First-principles data

| Formula | Symmetry | System | Theory | Remark | Result | expt. |
|---|---|---|---|---|---|---|
| MgTiIrZn | F-43m | - | SevenNet-0 (machine-learned potential) | - | lowest Γ-point phonon frequency excluding acoustic modes (imaginary reported as negative) -48.10 cm^-1 | - |
| GaSBr | C2/m | - | BEEF-vdW | doubtful | direction-averaged hole mass m_h (harmonic mean) 1.188 m₀ | - |
| HfZr2VN4 | Pmmm | - | LDA | doubtful: it includes the strain energy of another functional's geometry | formation energy -1.92 eV/atom | - |
| ZrMoS4 | Pm | - | HSE06+D3(BJ) | without LO-TO splitting | top zone-centre optical mode 418 cm^-1 | - |
| AuCuHgGeS4 | I-4 | - | HSE06 | - | V/N 21.4 Å3/atom | - |
| Cd3SSe2 | I-4m2 | - | Stillinger-Weber (force field) | - | V/N 26.7 Å3/atom | - |
| MgHf2Au3 | P4/mmm | at p = 7.5 GPa | PBEsol | - | lowest Γ-point phonon frequency excluding acoustic modes (imaginary reported as negative) 61.53 cm^-1 | - |
| ordered Sn0.5Ge1.5C | P3m1 | at p = 2.5 GPa | r2SCAN | - | a 3.579 Å; lattice parameter c 8.973 Å; calculated density 6.015 g cm⁻³; ⟨d_NN⟩ 2.037 Å; shortest bond length from Ge to its first coordination sphere 1.963 Å; maximum distance from Ge to its first-shell neighbors 2.150 Å | - |
| Zn2OS | I-42d | - | r2SCAN+D3(BJ) | - | formation energy -1.27 eV/atom | - |
| MnP-type PtGe | Pnma | - | r2SCAN | - | V/N 16.4 Å3/atom | volume = 16.08 Å³/atom (diffraction) |
| Pd3InSnBi | R3 | - | r2SCAN | without LO-TO splitting | top zone-centre optical mode 185 cm^-1 | - |
| GeAlSbSe | P3m1 | - | SevenNet-l3i5+D3(BJ) (machine-learned potential) | without LO-TO splitting | top zone-centre optical mode 408 cm^-1 | - |
| FeCo | Amm2 | - | MACE-MPA-0 (machine-learned potential) | - | V/N 11.6 Å3/atom | FeCo (Pm-3m): volume = 11.66 Å³/atom (diffraction) |
| CuPt-ordered GaAlAs2 | R3m | at 1 GPa | LDA | - | calculated minimum vertical band gap 0.907 eV | - |
| Mg2Cd3S3Se2 | R3m | - | PBEsol | - | CBM effective mass 0.14 m₀ | - |
| HfPt2Au | I4/mmm | -1% biaxial strain parallel to (001) | PBEsol | - | V/N 16.2 Å3/atom | - |